Calculations on PbCd5Se3S2Te (space group Cm, No. 8) with PET-OMat-S+D3(BJ) (machine-learned potential) yield an atomic volume of 29.9 Å^3/atom. With PET-MAD-S 1.6 (machine-learned potential), we obtain for Y3Th (space group Pm-3m) an atomic volume of 32.5 Å^3/atom. With PBE, we obtain for NbTaCo6 (space group P4/mmm, No. 123) an atomic volume of 12.0 Å^3/atom. Calculations on ZrSi2N4 (space group Pm, No. 6) with PET-OMAD-S (machine-learned potential) yield an atomic volume of 12.1 Å^3/atom. With PBE, we obtain for Li4SO3 (space group P3m1, No. 156) an atomic volume of 10.3 Å^3/atom. Calculations on Cr2In (space group I4/mmm, No. 139) with r2SCAN yield an atomic volume of 14.3 Å^3/atom. With r2SCAN, we obtain for YInScAlN4 (space group P2/m, No. 10) an atomic volume of 11.7 Å^3/atom. With PBEsol, we obtain for NaMgF3 (space group Pnma) an atomic volume of 11.3 Å^3/atom. In the lab, it shows a volume of 11.25 Å³/atom (250 K, diffraction). Calculations on GeSi5P7N (space group Pm, No. 6) with PBE yield an atomic volume of 21.2 Å^3/atom. Calculations on SnGeHf2O8 (space group Imm2, No. 44) with PBEsol yield an atomic volume of 11.7 Å^3/atom. With r2SCAN+D4, we obtain for GdLi (space group Pm-3m, No. 221) an atomic volume of 26.4 Å^3/atom. With r2SCAN+rVV10, we obtain for Mg2CdCl6 (space group P-31m, No. 162) an atomic volume of 22.8 Å^3/atom. Calculations on Hf3ScN4 (space group Pm-3m, No. 221) with PBE yield an atomic volume of 11.7 Å^3/atom. With PET-OMat-S (machine-learned potential), we obtain for Ni3Ga2Sn2 (space group C2/m, No. 12) an atomic volume of 16.6 Å^3/atom. Calculations on SiC2 (space group P-3m1, No. 164) with non-SCC DFTB (tight binding) yield an atomic volume of 9.3 Å^3/atom. With PBEsol, we obtain for In5AlAs5P (space group Pmm2, No. 25) an atomic volume of 26.8 Å^3/atom. With PBE, we obtain for CoAuZn2 (space group P4/mmm, No. 123) an atomic volume of 14.0 Å^3/atom. Calculations on trigonal LiNbO3 with MACE-MPA-0 (machine-learned potential) yield an atomic volume of 11.2 Å^3/atom. Measurements on it find a volume of 10.62 Å³/atom (293 K, diffraction). With SevenNet-0+D3(BJ) (machine-learned potential), we obtain for NbS2Cl2 (space group C2/m) an atomic volume of 19.9 Å^3/atom. When it is measured, the volume is 21.90 Å³/atom (diffraction). With Stillinger-Weber (force field), we obtain for Hg2TeSe (space group P-4m2, No. 115) an atomic volume of 30.8 Å^3/atom. Calculations on In2AlGaN4 (space group Pm, No. 6) with PBE yield an atomic volume of 13.5 Å^3/atom. With rigid-ion Morse (force field), we obtain for SrCaTi2O6 (space group Fm-3m, No. 225) an atomic volume of 11.7 Å^3/atom. Calculations on Sn3ZnO4 (space group Pmm2, No. 25) with r2SCAN+D3(BJ)-ATM yield an atomic volume of 17.2 Å^3/atom. Calculations on rutile GeO2 (space group P42/mnm, No. 136) with r2SCAN yield an atomic volume of 9.3 Å^3/atom. In experiments on GeO2 (P42/mnm), the volume is 9.26 Å³/atom (diffraction). With PBEsol, we obtain for Na8Tl2Cl3F5Br2 (space group Pm, No. 6) an atomic volume of 20.0 Å^3/atom. With r2SCAN, we obtain for Pb2SnSeTe2 (space group Cm, No. 8) an atomic volume of 32.6 Å^3/atom. With PBEsol, we obtain for TiO2 (space group P3221, No. 154) an atomic volume of 19.7 Å^3/atom. Measurements on TiO2 (P42/mnm) find a volume of 10.41 Å³/atom (diffraction). Calculations on BiSbSTe2 (space group Cm, No. 8) with MACE-MPA-0 (machine-learned potential) yield an atomic volume of 33.9 Å^3/atom. With vdW-DF-cx, we obtain for HfO2 (space group P42/nmc) an atomic volume of 11.0 Å^3/atom. Measurements on HfO2 (P21/c) find a volume of 11.53 Å³/atom (diffraction). Calculations on HfZrMn4 (space group P63mc) with PBEsol yield an atomic volume of 13.6 Å^3/atom. With PET-MAD-S 1.6 (machine-learned potential), we obtain for Nb2Se3 (space group P21/m, No. 11) an atomic volume of 20.9 Å^3/atom. As measured, it has a volume of 20.02 Å³/atom (diffraction). Calculations on rock-salt GaN (space group Fm-3m) with r2SCAN yield an atomic volume of 9.5 Å^3/atom. When GaN (P63mc) is measured, the volume is 11.52 Å³/atom (diffraction).